Computed values

Compound  Space group  Case  Theory  Remark  Result  measured
YbF3  Pnma  -  DFT (PBEsol)  doubtful  lattice parameter a 6.070 angstrom; cell parameter along the b axis 6.759 angstrom; unit-cell parameter c 4.622 angstrom  a = 6.217, b = 6.785, c = 4.432 Å (orthorhombic beta-YF3 type, 293 K, Pnma setting, X-ray diffraction, on the paper's own axes)
orthorhombic SiBi3S6  Cmc2_1, No. 36  -  DFT (PBEsol)  -  lattice parameter a 10.84 angstrom; cell parameter along the b axis 13.68 angstrom; unit-cell parameter c 6.591 angstrom  -
zincblende BeS  F-43m, No. 216  Si substitutional on S, 1/27 substitution  r2SCAN meta-GGA  -  lattice parameter a 4.882 angstrom; mean dopant–neighbour distance over the 4 closest atoms 2.254 angstrom; lattice volume change on a per-atom basis 0.846 %  -
pyrite-type SiN2  -  F substitutional on N, 1/16 substitution  HSE06 hybrid DFT  -  lattice parameter a 4.447 angstrom; mean distance between the dopant and the closest atom 1.906 angstrom; lattice volume change on a per-atom basis 1.871 %  -